Calculated properties

At the GGA-PBEsol level, CsTlK2I4 (P2/m) shows a ΔHf of -1.4 eV atom⁻¹.

At the DFT-LDA level, AgCuIn2Se4 (I-4) shows a calculated energy band gap of 0.0 eV. Experiment gives AgCuIn2Se4 (alloy, I-42d) a band gap of 1.09 eV (film, 300 K, optical transmission).

According to vdW-DF3-opt1, CsAgCdO2 (C2/m) (fixed CsNaCdO2 cell) has a calculated energy band gap of 0.3 eV.

At the r²SCAN level, Mg3ZnSe2Te2 (R3m) shows a mass per unit volume of 3.994 g/cm³, a mean nearest-neighbor separation of 2.609 Å, a unit cell dimension a of 4.326 Å, a length of lattice vector c of 42.44 Å and an average distance from the Mg site to its 4 nearest neighbors of 2.653 Å.

According to r²SCAN, Zr4InAl (P-6m2) has an ab-plane electron-phonon resistivity at room temperature of 115.1 μΩ·cm, an e-ph resistivity at room temperature (I ∥ c) of 49.56 μΩ·cm, a λep of 0.824 and an electron mean free path at room temperature of 1.996 nm.

At the MACE-MPA-0 (machine-learned potential) level, Ge2AlTaO6 (Pmm2) shows a ΔHf of -2.2 eV atom⁻¹.

According to MACE-MPA-0 (machine-learned potential), TiRhAl (P63/mmc) has a bulk modulus B of 158 GPa.

At the r²SCAN level, NaHf2N3 (P-3m1) (+1% biaxial strain in the (0001) plane, other dimensions held) (remark: without LO-TO splitting) shows an ω_max(Γ) of 638 cm^-1.

According to GGA-PBEsol, WO3 (P-421m) (under biaxial strain of -1.5% in the (100) plane) has a strain-induced change in total energy of 1.457 meV per atom and an average in-plane stress (σxx + σyy)/2 (tensile > 0) of -1.652 GPa.

According to DFT-LDA, KBaTi2O6 (Pmm2) (remark: doubtful) has a calculated energy band gap of 0.0 eV.

At the BEEF-vdW level, Hf4TiS6Se4 (P3m1) shows a volume per atom of 25 Å3/atom.

At the GGA-PBEsol level, Mg3BN3 (P4/mmm) (+1% strain applied along the [001] axis) shows a volume per atom of 11 Å3/atom. Experimentally, unstrained Mg3BN3 (P63/mmc) has a volume of 12.46 Å³/atom (diffraction).

According to SevenNet-l3i5 (machine-learned potential), ScHgGaAl (Pmmm) has a min. optical phonon freq. at Γ (imag. as negative) of 65.86 cm^-1.

At the GGA-PBEsol level, RbTaSI2Cl2 (C2) shows a mean nearest-neighbour distance of Cl of 2.377 Å and a mean nearest-neighbour distance of I of 2.755 Å.

According to GGA-PBEsol, SrPdNiZn (R3m) has a ρ × λ (directional average) of 13.85 10⁻¹⁶ Ω m², a basal-plane ρλ of 11.06 10⁻¹⁶ Ω m², a ρ × λ parallel to the c axis of 27.98 10⁻¹⁶ Ω m² and a Poisson's ratio (Voigt–Reuss–Hill average) of 0.356.

According to r²SCAN, Lu2AlGaN4 (C2/m) has a min. optical phonon freq. at Γ (imag. as negative) of 105.4 cm^-1, an average ε∞ of 7.500 and a direction-averaged n(0) of 2.739.

At the DD-r²SCANH level, Ba2TeH2 (I4/mmm) shows a calculated energy band gap of 3.0 eV.

At the r²SCAN level, In5GaAl2O12 (P1) (remark: without LO-TO splitting) shows an ω_max(Γ) of 714 cm^-1.

According to PET-OMat-S+D3(BJ) (machine-learned potential), SrCd2H6 (P-31m) has a volume per atom of 14 Å3/atom.

According to CHGNet 0.3.0 (machine-learned potential), tetragonal PtS (-0.5% strain applied along the [100] axis) has a min. optical phonon freq. at Γ (imag. as negative) of -136.6 cm^-1.

According to BLYP, InAlP2 (I-42d) has a volume per atom of 24 Å3/atom.

At the r²SCAN level, BaCuAlSi2 (I-4m2) (-0.8% uniaxial strain along [001]) shows a strain averaged over the two transverse directions of 0.234 %.

At the HSE level, MoW3O12 (Pm) (remark: doubtful: the cell and its end members may not have kept one structure) shows a mixing enthalpy with respect to Pbcm WO3 and Pbcm MoO3 of 2.732 meV per atom.

At the HSE level, MgYCu2 (Fm-3m) shows a DOS near EF (about ±0.2 eV) of 0.719 states/eV per atom, a mean Fermi speed of 5.406 10⁵ m/s, a GH of 15.54 GPa, a Hill-averaged Young's modulus of 43.29 GPa, an elastic stiffness c11 of 95.07 GPa and an elastic stiffness c12 of 53.89 GPa.